DFT results

EAM (force field) predicts that CoPt7 [Fm-3m] (remark: without LO-TO splitting) has a highest optical phonon frequency at Γ of 197 cm-1. GGA-PBEsol gives orthorhombic TlInF₂ [Amm2] (remark: without LO-TO splitting) a highest optical phonon frequency at Γ of 262 cm-1. PET-OMat-S (machine-learned potential) predicts that Cd3PbSeTe3 [P3m1] (remark: without LO-TO splitting) has a highest optical phonon frequency at Γ of 159 cm-1. HSE06+D3 predicts that CBrN [P4/nmm] (remark: without LO-TO splitting) has a highest optical phonon frequency at Γ of 2329 cm-1. Measurements on CBrN (Pmmn) find a highest zone-centre phonon of 2190 cm⁻¹ (polycrystal, 78 K, Raman). SevenNet-0 (machine-learned potential) predicts that FeAg8 [I4/mmm] (remark: without LO-TO splitting) has a highest optical phonon frequency at Γ of 146 cm-1. PET-OMat-S (machine-learned potential) gives hexagonal CdCN₂ [P6₃/mmc] (remark: without LO-TO splitting) a highest optical phonon frequency at Γ of 2233 cm-1. MACE-MPA-0 (machine-learned potential) gives monoclinic RuInSe₄ [P2₁/c] (remark: doubtful: it relaxed to a cell whose proportions differ from the given one's by over 8%; without LO-TO splitting) a highest optical phonon frequency at Γ of 208 cm-1. HSE gives hexagonal NbRuCo [P6₃/mmc] (remark: without LO-TO splitting) a highest optical phonon frequency at Γ of 270 cm-1. MACE-MPA-0 (machine-learned potential) gives γ-TiAl [P4/mmm] (+1.5% uniaxial strain along [110]) (remark: without LO-TO splitting) a highest optical phonon frequency at Γ of 276 cm-1. rigid-ion Morse (force field) gives Mg4TiSnO8 [P-1] (remark: without LO-TO splitting) a highest optical phonon frequency at Γ of 803 cm-1. GGA-PBEsol gives 3C-SiC (ε_biax = -1% in the (111) plane) (remark: without LO-TO splitting) a highest optical phonon frequency at Γ of 810 cm-1. In experiments on unstrained SiC (3C (zinc blende), F-43m), the highest zone-centre phonon is 797.5 cm⁻¹ (292 K, FTIR reflectance). rigid-ion Morse (force field) gives trigonal ordered Sr₀.₅Ca₀.₅O [P-3m1] (remark: without LO-TO splitting) a highest optical phonon frequency at Γ of 595 cm-1. SevenNet-l3i5 (machine-learned potential) gives LiAgGaBO4 [I-4] (remark: without LO-TO splitting) a highest optical phonon frequency at Γ of 832 cm-1. MACE-MPA-0 (machine-learned potential) gives CoPd4Ni2Ag [P4mm] (remark: without LO-TO splitting) a highest optical phonon frequency at Γ of 220 cm-1. vdW-DF-C09 predicts that cubic Rb₂SeI₆ [Fm-3m] (remark: without LO-TO splitting) has a highest optical phonon frequency at Γ of 185 cm-1. MACE-MPA-0 (machine-learned potential) predicts that rhombohedral FeCo₃Pd₃ [R3m] (remark: without LO-TO splitting) has a highest optical phonon frequency at Γ of 230 cm-1. SevenNet-0 (machine-learned potential) predicts that LaNi12B6 [R-3m] (remark: without LO-TO splitting) has a highest optical phonon frequency at Γ of 564 cm-1. SevenNet-l3i5 (machine-learned potential) predicts that orthorhombic Nb₃Ru₄Ge₄ [Immm] (remark: doubtful: it relaxed to a cell whose proportions differ from the given one's by over 8%; without LO-TO splitting) has a highest optical phonon frequency at Γ of 308 cm-1. GGA-PBEsol predicts that tetragonal Ba₂HfO₄ [I4/mmm] (ε_biax = -0.5% in the (110) plane) (remark: without LO-TO splitting) has a highest optical phonon frequency at Γ of 553 cm-1. GGA-PBEsol gives tetragonal Zr₂CoPtCu₂Al₂ [P-4m2] (remark: without LO-TO splitting) a highest optical phonon frequency at Γ of 294 cm-1. GGA-PBEsol gives LuIrAl [P-62m] (remark: without LO-TO splitting) a highest optical phonon frequency at Γ of 334 cm-1. PET-OMat-S (machine-learned potential) gives orthorhombic MgNb₂S₄ [Pnnm] (remark: without LO-TO splitting) a highest optical phonon frequency at Γ of 398 cm-1. SevenNet-l3i5 (machine-learned potential) predicts that tetragonal Fe₄IrGa₅ [P4/mmm] (remark: without LO-TO splitting) has a highest optical phonon frequency at Γ of 217 cm-1. MACE-MPA-0 (machine-learned potential) predicts that TiFeBC [P4/nmm] (remark: not the ground state; without LO-TO splitting) has a highest optical phonon frequency at Γ of 1064 cm-1. MACE-MPA-0 (machine-learned potential) predicts that tetragonal Ir₂PtNi [P4/mmm] (remark: without LO-TO splitting) has a highest optical phonon frequency at Γ of 227 cm-1. EAM (force field) predicts that tetragonal W₃Ni₄ [I4/mmm] (remark: doubtful: it relaxed to a cell whose proportions differ from the given one's by over 8%; without LO-TO splitting) has a highest optical phonon frequency at Γ of 244 cm-1. GGA-PBEsol predicts that MgCd3SSe3 [P3m1] (remark: without LO-TO splitting) has a highest optical phonon frequency at Γ of 299 cm-1. GGA-PBEsol predicts that monoclinic CaAs₄ [P2₁/c] (remark: without LO-TO splitting) has a highest optical phonon frequency at Γ of 272 cm-1. HSE predicts that orthorhombic Ta₂CuCo₃Ni₂ [Cmmm] (remark: without LO-TO splitting) has a highest optical phonon frequency at Γ of 291 cm-1. GGA-PBEsol gives hexagonal MnRuGe [P6₃/mmc] (remark: without LO-TO splitting) a highest optical phonon frequency at Γ of 276 cm-1. SevenNet-l3i5+D3(BJ) (machine-learned potential) predicts that triclinic C₁₆H₂₂Br₆F₂As₂Sn [P-1] (remark: without LO-TO splitting) has a highest optical phonon frequency at Γ of 3144 cm-1. PET-OMat-S (machine-learned potential) gives In3AlN3Sb [P3m1] (remark: without LO-TO splitting) a highest optical phonon frequency at Γ of 720 cm-1.